Calculated properties

Within a calculation of Ce³⁺'s light (PBEsol ΔSCF and a learned potential's force constants), cubic BaF2 [Fm-3m] is found to have a width of each of Ce³⁺'s two emission bands at 300 K of 130 meV.